Ca1 Li2 Pb2 Y1 (P3̄m1, #164) (keeping the CaYLi₂Sn₂ lattice) was studied in vdW-DF2, where its calculated E_gap equals 0.00 eV.

Within PBEsol+DMFT, Ag2 Cr2 S6 Sn1 (C2, #5) is found to have a calculated E_gap of 1.53 eV.

Within HSE06, O6 Sc2 Sr3 (I4/mmm, #139) is found to have a calculated E_gap of 4.03 eV.

Within r2SCAN+SOC, As1 Fe1 Pd1 (P4/nmm, #129) (keeping the FePdP lattice) is found to have a calculated E_gap of 0.00 eV.

Within r2SCAN, Co1 Ir1 Mg1 Zr1 (F4̄3m, #216) is found to have a calculated E_gap of 0.00 eV.

MgNb2S4 (Imm2) (at 4 GPa) was studied in PBEsol+SOC (remark: doubtful: the gap is so narrow that the bands may be crossed or inverted), where its calculated E_gap equals 0.14 eV.

Ta2WTe3S3 (Cm) was studied in rev-vdW-DF2, where its calculated E_gap equals 0.00 eV.

F3 Kr1 (P2₁/c, #14) (0.5 GPa) was studied in HSE06+D3(BJ), where its calculated E_gap equals 4.87 eV.

Cd2 Pb3 S8 Sn3 (Pmm2, #25) (uniaxial [100] strain of +1.5%) was studied in r2SCAN0, where its calculated E_gap equals 0.84 eV.

Se1 Te5 Ti2 Zr1 (P3m1, #156) (keeping the Hf₂ZrSeTe₅ lattice) was studied in HSE06+D3(BJ), where its calculated E_gap equals 0.00 eV.

Within BEEF-vdW, Cu2 Ga2 Hf1 Zr1 (P6̄m2, #187) is found to have a calculated E_gap of 0.00 eV.

Au1 Mg1 Pt1 Ta1 (I4̄m2, #119) was studied in r2SCAN, where its calculated E_gap equals 0.00 eV.

Bi1 Ga1 Nb2 Rh2 (I4̄2d, #122) was studied in PBEsol+DMFT, where its calculated E_gap equals 0.44 eV.

Ba2 Br1 H3 (P3̄m1, #164) was studied in r2SCAN, where its calculated E_gap equals 2.65 eV.

Ag4 S6 Se1 Te1 (P1, #1) was studied in PBEsol, where its calculated E_gap equals 0.94 eV.

Within GW (G0W0@r2SCAN), Ca5 Mg1 S1 Te5 (Cm, #8) (-0.75% (100) biaxial strain) is found to have a calculated E_gap of 3.12 eV.

Se1 Si1 V1 (P4/nmm, #129) (keeping the NbSiSe lattice) was studied in HSE06, where its calculated E_gap equals 0.00 eV.

Mn1 O8 Pb1 Sb2 (Cmmm, #65) (keeping the MnSnSb₂O₈ lattice) was studied in optB88-vdW, where its calculated E_gap equals 0.00 eV.

Al1 Ce1 Ni1 Si3 (Cmcm, #63) was studied in HSE06 (remark: doubtful: it relaxed to a cell whose proportions differ from the given one's by over 8%), where its calculated E_gap equals 0.00 eV.

Within HSE06+D3(BJ), Pd3 S5 Se1 (R3, #146) (+2% (0001) biaxial strain) is found to have a calculated E_gap of 0.00 eV.

Within LAK, Ir1 O4 Sr2 (I4/mmm, #139) is found to have a calculated E_gap of 0.00 eV. When Ir1 O4 Sr2 (I41/acd) is measured, the band gap is 0.62 eV (charge gap, approximate).

Within r2SCAN, La4 Nb1 O10 Zr1 (Amm2, #38) is found to have a calculated E_gap of 0.00 eV.

Within revPBE0, F3 O3 Te1 Tl3 (R3, #146) is found to have a calculated E_gap of 4.66 eV.

Within HSE06, UBi2O6 (P-3m1) (+3% biaxial strain in the (0001) plane, other dimensions held) is found to have a calculated E_gap of 2.88 eV.

Cs2 Te3 (Cmc2₁, #36) was studied in LDA, where its calculated E_gap equals 0.49 eV.

Within BLYP, Ga4 Hf1 Ti2 (Immm, #71) is found to have a calculated E_gap of 0.00 eV.

O7 Sr3 Zr2 (I4/mmm, #139) was studied in r2SCAN, where its calculated E_gap equals 3.76 eV.

Within HSE06+D3, C₈H₇NS₂ (P2₁, #4) is found to have a calculated E_gap of 2.38 eV.

Within PBEsol0, Cd3 Hg2 Te6 Zn1 (Cm, #8) (+3% (001) biaxial strain) is found to have a calculated E_gap of 1.13 eV.

Within HSE06+D3, Au2 Bi2 O2 S1 Se1 (P4mm, #99) (keeping the Ag₂Bi₂O₂SSe lattice) is found to have a calculated E_gap of 0.62 eV.

Within HSE06, monoclinic AgCNS (shear strain of +4.5% between the [100] and [010] directions) is found to have a calculated E_gap of 3.53 eV. As measured, AgCNS (C2/c) has a band gap of 3.4 eV (powder, nanostructure, diffuse reflectance).

Fr8 Sn1 Te8 Zr1 (Amm2, #38) was studied in r2SCAN50, where its calculated E_gap equals 4.25 eV.